DFT results

HSE06+D3 predicts that alpha-GaGeTe has a calculated band gap of 0.68 eV.
G0W0 with spin-orbit coupling predicts that RbTaSBr$_4$ [C2, #5] has a calculated band gap of 3.60 eV.
r2SCAN+rVV10 gives Sr$_{16}$Zn$_{16}$BBi$_{32}$ [P4/mmm, #123] (no spin) a calculated band gap of 0.00 eV.
DFT (r2SCAN) predicts that BaSr$_3$Ti$_4$O$_{12}$ [I4mm, #107] has a calculated band gap of 2.26 eV. Experimentally, Ba0.25Sr0.75TiO3 (alloy, Pm-3m) has a band gap of 3.4 eV (film, UV-vis spectrophotometry).
DD-RSH-CAM with spin-orbit coupling predicts that Ba$_3$Te$_2$O$_9$ [P6$_3$/mmc, #194] has a calculated band gap of 6.36 eV.
an optimally tuned hybrid with spin-orbit coupling predicts that TiBe$_8$Si$_7$As$_4$P$_{12}$ [P1, #1] has a calculated band gap of 1.61 eV.
hybrid DFT (HSE06) predicts that Li$_2$C$_2$O$_4$ [P2$_1$/c, #14] has a calculated band gap of 5.21 eV.
r2SCAN+rVV10 predicts that Sc$_2$InSe [P4/nmm, #129] has a calculated band gap of 0.00 eV.
hybrid DFT (HSE06) gives anorpiment (As2S3) [P-1] a calculated band gap of 2.63 eV. Experimentally, As2S3 (amorphous, glass) has a band gap of 2.4 eV (approximate value).
r2SCAN0 predicts that cubic SrF$_2$ has a calculated band gap of 10.22 eV.
r2SCAN+rVV10 gives FeVTe$_2$ [P2$_1$/c, #14] (no spin) a calculated band gap of 0.00 eV.
hybrid DFT (HSE06) predicts that BaBi$_2$S$_4$ [P-6, #174] has a calculated band gap of 1.84 eV.
DD-r2SCANH with spin-orbit coupling predicts that CdGa$_2$GeN$_4$ [I-42m, #121] has a calculated band gap of 2.76 eV.
hybrid DFT (HSE06) gives KLiBi$_2$S$_4$ [Cmcm, #63] a calculated band gap of 1.47 eV.
DFT (r2SCAN) predicts that HoAl$_2$Si$_2$ [P-3m1, #164] (remark: 4f levels left out) has a calculated band gap of 0.00 eV.
an optimally tuned hybrid with spin-orbit coupling predicts that Ag$_3$BiSe$_3$ [R3c, #161] has a calculated band gap of 1.00 eV.